Simulation summary

Cd1 S3 Zn2 (P31m, #157) was studied in TM, where its computed maximum bandgap in the neighbourhood of the Fermi energy equals 1.783 eV and its computed energy of the lowest unoccupied state relative to the highest occupied state equals 1.783 eV.
Within PBEsol, Cd substituting for La in rhombohedral LaAlO3 (R-3c) (1 in 8) is found to have a computed maximum bandgap in the neighbourhood of the Fermi energy of 3.712 eV and a computed energy of the lowest unoccupied state relative to the highest occupied state of 0.000 eV. Experiment gives undoped LaAlO3 (R-3c) a band gap of 5.6 eV (single crystal, optical measurement).
Hf substituting for Ba in Ba2LaTaO6 (R-3) (1 in 8) was studied in vdW-DF2, where its computed maximum bandgap in the neighbourhood of the Fermi energy equals 3.051 eV and its computed energy of the lowest unoccupied state relative to the highest occupied state equals 0.433 eV.
Ti_Zn in gahnite (ZnAl2O4) (sublattice concentration 1/8) was studied in HSE06, where its computed maximum bandgap in the neighbourhood of the Fermi energy equals 4.752 eV, its computed energy of the lowest unoccupied state relative to the highest occupied state equals 1.272 eV, its total spin moment per cell equals 2 μ_B and its max. atomic spin moment ms equals 1.442 μ_B.